Simulation summary

With GW (G0W0@PBE), we obtain for zinc blende Si0.5Ge0.5 (at 0.5 GPa) a calculated band gap E_g of 1.00 eV. In the lab, Si0.5Ge0.5 (alloy, amorphous) shows an optical gap of 1.43 eV (film, hydrogenated a-Si,Ge:H, about 50 at.% Ge, magnetron sputtered, Tauc plot).
Calculations on cubic BaF2 (Fm-3m) (at 6 GPa) with LDA yield a calculated band gap E_g of 6.89 eV. As measured, BaF2 (cubic fluorite, Fm-3m) at ambient pressure has a band gap of 11.0 eV.
Calculations on half-Heusler MgCuBi (F-43m) with PBEsol yield a formation energy of -0.14 eV per atom.
Calculations on 2H-ZnS (-3% biaxial strain in the (0001) plane) with PBEsol+D3 yield a direction-averaged hole mass m_h (harmonic mean) of 0.434 m0, a ΔE vs. the undeformed cell of 19.57 meV atom⁻¹ and an avg. in-plane stress (+ = tension) of -5.452 GPa. In experiments on unstrained ZnS (P63mc), the hole mass is 1.4 m_e (along c, top).